DFT results

Calculations on TiPtTe4 (space group P2/m, monoclinic) (at 2 GPa) with OFR2 yield a D(E) averaged from about 0.2 eV below to about 0.2 eV above E_F of 0.565 states/eV per atom. With r2SCAN+rVV10, we obtain for Y3Ni4As4 (space group Immm, orthorhombic) a volume per atom of 16.9 Å³ per atom. Calculations on LaCuGe (space group P-6m2, hexagonal) with optPBE-vdW yield a volume per atom of 22.5 Å³ per atom. Calculations on Zr3HfSe2Te6 (space group P2/m, monoclinic) (under biaxial strain of -1.2% in the (010) plane) with r2SCAN+rVV10 yield a volume per atom of 29.4 Å³ per atom. With r2SCAN meta-GGA, we obtain for Mn5Fe (space group Cm, monoclinic) (under biaxial strain of +1.6% in the (100) plane, other dimensions fixed) an average distance from each atom to its closest neighbor of 2.411 angstrom, a minimum first-shell distance around Mn of 2.390 angstrom and a distance from Mn to its farthest first-shell neighbor of 2.504 angstrom. With DFT-LDA, we obtain for MgBeSi2As4 (space group I-4, tetragonal) (under biaxial strain of -2% in the (001) plane) a volume per atom of 20.2 Å³ per atom. Calculations on SnGe5N8 (space group F-43m) (on the lattice of SnSi5N8) with DFT (PBEsol) yield a harmonic average of the effective mass of holes over crystal directions of 0.906 m_e, an arithmetic mean of the Voigt and Reuss shear moduli of 157.9 GPa, a Young's modulus (Voigt–Reuss–Hill average) of 419.9 GPa, an elastic constant C11 of 532.4 GPa and an elastic constant C12 of 350.7 GPa. Calculations on C6H4BrNO (space group P21, monoclinic) with DFT-LDA (remark: doubtful: it includes the strain energy of another functional's geometry) yield an enthalpy of formation of 0.00 eV per atom. Calculations on CuAgAl2S3Te (space group Cm, monoclinic) with vdW-DF (remark: doubtful) yield a harmonic average of the effective mass of holes over crystal directions of 0.618 m_e. Calculations on Na2SrSe2 (space group P-3m1, trigonal) with PBEsol+D3(BJ) yield a volume per atom of 25.9 Å³ per atom. With r2SCAN meta-GGA, we obtain for CoBi2O6 (space group P-31m, trigonal) a volume per atom of 12.6 Å³ per atom. With DFT-LDA, we obtain for Pd2AuTe6 (space group P-31m) a D(E) averaged from about 0.2 eV below to about 0.2 eV above E_F of 0.498 states/eV per atom. Calculations on Nb5C4N (space group R-3m, rhombohedral) with MACE-MPA-0 (machine-learned potential) yield a bulk modulus K of 324 GPa. Calculations on ordered Hf0.2Ti0.8N (space group I4/mmm, tetragonal) (under uniaxial strain of +2.25% in the [110] direction, other dimensions fixed) with BEEF-vdW yield a D(E) averaged from about 0.2 eV below to about 0.2 eV above E_F of 0.452 states/eV per atom. With MS1, we obtain for Fe4PtPd3 (space group P4/mmm, tetragonal) a D(E) averaged from about 0.2 eV below to about 0.2 eV above E_F of 0.620 states/eV per atom, a spin polarization ratio near the Fermi energy of -53.94 % and a highest spin magnetic moment among all atomic sites of 3.189 Bohr magnetons. Calculations on CdInAlSe4 (space group I-4, tetragonal) (using the MgInAlSe4 cell parameters) with HSE06 hybrid DFT yield a calculated min. direct gap of 2.411 eV. With r2SCAN meta-GGA, we obtain for Ba6Tc2N6O (space group R-3, rhombohedral) a volume per atom of 22.1 Å³ per atom. Calculations on PtCuSn6 (space group R-3, rhombohedral) with r2SCAN meta-GGA yield an enthalpy of formation of -0.02 eV per atom. Calculations on RaMoF6 (space group R-3m) with DFT (PBEsol) yield a calculated bandgap energy of 0.00 eV. Calculations on LiVBr4 (space group P2/m, monoclinic) (120° spin-spiral state) with HSE06 hybrid DFT yield a highest spin magnetic moment among all atomic sites of 1.944 Bohr magnetons. With HSE06 hybrid DFT, we obtain for Sr5La (space group P4/mmm, tetragonal) a calculated bandgap energy of 0.00 eV. With Stillinger-Weber (force field), we obtain for ordered ZnSe0.2Te0.8 (space group I-4m2, tetragonal) an arithmetic mean of the Voigt and Reuss shear moduli of 23.71 GPa, a Young's modulus (Voigt–Reuss–Hill average) of 62.76 GPa, an elastic constant C11 of 92.94 GPa, an elastic constant C12 of 39.13 GPa, an elastic constant C13 of 46.70 GPa and an elastic constant C33 of 83.15 GPa. With B3LYP, we obtain for ordered Si0.5Sn0.5 (space group P3m1, trigonal) a calculated bandgap energy of 1.44 eV. With MACE-MPA-0 (machine-learned potential), we obtain for γ-Ni a polycrystalline longitudinal sound velocity of 6.195 km s⁻¹, a polycrystalline transverse sound velocity of 3.261 km s⁻¹ and a Debye temperature from elastic constants of 489.3 K. In experiments on Ni (Fm-3m), the longitudinal speed of sound is 6.04 km/s (polycrystal, 295 K), the transverse speed of sound is 3000 m/s, or 3 km/s (298 K) and the Debye temperature is 450 K (face-centered cubic, calorimetric, low-temperature specific heat). Calculations on RhPt5 (space group P4/mmm, tetragonal) with r2SCAN meta-GGA yield a D(E) averaged from about 0.2 eV below to about 0.2 eV above E_F of 1.746 states/eV per atom. Calculations on LiScZr2O6 (space group R3, rhombohedral) with DFT-LDA yield a conduction-band effective mass of 2.04 m_e. Calculations on BiCo2F9 (space group P321, trigonal) with rSCAN yield a D(E) averaged from about 0.4 eV below to about 0.4 eV above E_F of 0.521 states/eV per atom, a spin polarization ratio near the Fermi energy of -96.60 % and a highest spin magnetic moment among all atomic sites of 3.217 Bohr magnetons. With r2SCAN meta-GGA, we obtain for Ba2MnMoO6 (space group Fm-3m, cubic) a net magnetic moment μ of 0.50 Bohr magnetons per atom. Calculations on SnMg7S6Se2 (space group P3m1, trigonal) with PET-MAD-S 1.6 (machine-learned potential) yield an enthalpy of formation of -1.42 eV per atom. Calculations on Hf2Pt2S3Se5 (space group Pm, monoclinic) with HSE06 hybrid DFT yield a lowest photon energy hν with α ≥ 10 μm⁻¹ of 1.959 eV, a reflectance at 589 nm of 42.59 %, a refractive index at 589 nm of 4.633, an extinction coefficient at 589 nm of 0.741, a refractive index at 193 nm of 2.450 and an extinction coefficient at 193 nm of 1.674. With MACE-MPA-0+D3(BJ) (machine-learned potential), we obtain for MgIn2SiN4 (space group I-42m, tetragonal) (under biaxial strain of +2.4% in the (001) plane) a volume per atom of 13.1 Å³ per atom. Calculations on 4H-ZnS (under uniaxial strain of +1% in the [0001] direction) with HSE06@PBE yield a calculated min. direct gap of 3.374 eV. Measurements on unstrained ZnS (4H, P63mc) find a band gap of 3.85 eV.